Calculated properties

Within r²SCAN, orthorhombic Al2As3In in Imm2 (at a pressure of 1 GPa) is found to have a distance from As to its farthest first-shell neighbor of 2.633 Å and a volume strain ε_V of -1.381 %. orthorhombic ordered Ga0.5Al0.5As0.5Sb0.5 in Pmm2 (-1.6% equibiaxial strain in (001)) was studied in SG4, where its energy difference ΔE with respect to the unstrained lattice equals 4.062 meV/atom and its mean in-plane stress (negative in compression) equals -1.571 GPa. Within r²SCAN, monoclinic GePb5Sn2 in Pm (+4.5% equibiaxial strain in (001)) is found to have a volume of 40 Å3/atom. Within HSE, MgZn6O7 in Imm2 is found to have a computed energy gap of 2.6 eV. orthorhombic Ga3HfRh6Zr2 in Immm (at a pressure of 5 GPa) was studied in r²SCAN, where its distance from Ga to its farthest first-shell neighbor equals 2.961 Å and its volume strain ε_V equals -2.347 %. Within HSE, tetragonal CsInS2 in I-4m2 is found to have a computed smallest direct gap of 2.792 eV. When B2BaO6Sn (R-3) is measured, the static permittivity is 8.5 (low-temperature cofired ceramic). rhombohedral B2BaO6Sn in R-3 was studied in GGA-PBEsol, where its static dielectric constant equals 11. orthorhombic GaMo in Cmcm was studied in BEEF-vdW, where its volume equals 15 Å3/atom. As measured, Li3Sb (Fm-3m) has a volume of 17.75 Å³/atom (diffraction). Within revTPSS, Li3Sb in Pm-3n is found to have a volume of 18 Å3/atom. Experimentally, HfS2 (1T, P-3m1) at ambient pressure has a highest zone-centre phonon of 337.4 cm⁻¹ (single crystal, 300 K, Raman scattering). 1T-hafnium(IV) sulfide in P-3m1 (at a pressure of 4 GPa) was studied in PET-OMAD-S+D3(BJ) (machine-learned potential) (remark: without LO-TO splitting), where its ω_max(Γ) equals 356 cm⁻¹. tetragonal ordered Hf0.25Ti0.25Zr1.5Pd in I4mm was studied in HSE, where its heat of formation equals -0.5 eV/atom. half-Heusler GePtTi in F-43m (+2% strain along the [001] axis, no transverse cell relaxation) was studied in SOGGA11, where its energy difference ΔE with respect to the unstrained lattice equals 4.547 meV/atom and its uniaxial stress (+ tensile, − compressive) equals 4.324 GPa. hexagonal InNi2Y in P63/mmc was studied in LAK (remark: doubtful: it includes the strain energy of another functional's geometry), where its heat of formation equals -0.3 eV/atom. Within PET-MAD-S 1.6 (machine-learned potential), CsHgBrCl2 in P21/m is found to have a θ_D^el of 97.03 K. Within r²SCAN, CoRh3Fe2Ga2 in Fmmm is found to have a volume of 13 Å3/atom. Within DD-PBE0, monoclinic AlB3N4 in Pm (under uniaxial strain of -1% in the [001] direction) is found to have a computed energy gap of 4.5 eV. CaRu2GeAs in I4mm (+1% biaxial strain in the (100) plane) was studied in GGA-PBEsol, where its min. optical phonon freq. at Γ (imag. as negative) equals 137.8 cm⁻¹. tetragonal AgCdZr4 in P4/mmm was studied in GGA-PBEsol, where its min. optical phonon freq. at Γ (imag. as negative) equals 62.11 cm⁻¹, its e-ph resistivity at room temperature (I ∥ ab) equals 48.40 micro-ohm cm, its c-axis resistivity due to electron-phonon scattering at room temperature equals 46.66 micro-ohm cm, its total EPC strength λ equals 0.656 and its 300 K electron mean free path equals 4.046 nm. Within MACE-MPA-0 (machine-learned potential), monoclinic LuO4W in P2/c (+0.8% equibiaxial strain in (010)) (remark: without LO-TO splitting) is found to have an ω_max(Γ) of 697 cm⁻¹. Measurements on BaTe (Fm-3m) find a bulk modulus of 35.8 GPa. Within GGA-PBEsol, B1 barium monotelluride is found to have a B_0 of 32 GPa. trigonal ordered PtS0.25Se1.75 in P3m1 was studied in r2SCAN+D3(BJ) (remark: without LO-TO splitting), where its ω_max(Γ) equals 316 cm⁻¹. Within HSE, cubic CaSnZn2 in Fm-3m is found to have a near-Fermi-level density of states (DOS, window half-width ≈ 0.2 eV) of 0.206 states/eV per atom, a Hill shear modulus of 5.02 GPa, an E_VRH of 14.50 GPa, a C11 of 56.99 GPa, a C12 of 38.24 GPa and a C13 of 34.21 GPa. monoclinic Hg2PbS5SeZn3 in Cm was studied in PET-MAD-S 1.6 (machine-learned potential), where its heat of formation equals -0.6 eV/atom. Within HSE, tetragonal Ca2CrMgO6 in I4/m (remark: doubtful) is found to have a hole effective mass m_h* harmonically averaged over directions of 1.998 mₑ. Within DFT-LDA, trigonal AgInNi2Sb in P3m1 is found to have a volume of 16 Å3/atom. Measurements on unstrained Ag (phase not stated) find a band gap of 0 eV (a metal, no gap). Within TPSS, hcp Ag in P63/mmc (-1% biaxial strain in the (11-20) plane) is found to have a computed energy gap of 0.0 eV. Within MS1, SrHf2Pt2 in I4/mmm (remark: doubtful: it includes the strain energy of another functional's geometry) is found to have a heat of formation of -0.9 eV/atom. Within DFT-LDA, orthorhombic ordered Sn0.375Si0.125Ge0.5 in Pmm2 is found to have a near-Fermi-level density of states (DOS, window half-width ≈ 0.2 eV) of 0.094 states/eV per atom. trigonal CV2 in P-3m1 ([0001]–[1-100] shear strain: +3.6%) was studied in GFN1-xTB (tight binding), where its energy difference ΔE with respect to the unstrained lattice equals 1.996 meV/atom and its tangential stress equals 1.763 GPa. Sr2Sc2O5 in C2/m was studied in LMBJ (remark: doubtful), where its hole effective mass m_h* harmonically averaged over directions equals 1.832 mₑ. chalcopyrite silver thioaluminate (+2.4% equibiaxial strain in (110)) was studied in GGA-PBEsol, where its min. optical phonon freq. at Γ (imag. as negative) equals 37.71 cm⁻¹. monoclinic Cl2FPbTl in P21/m was studied in rVV10, where its electron effective mass m* equals 0.56 mₑ.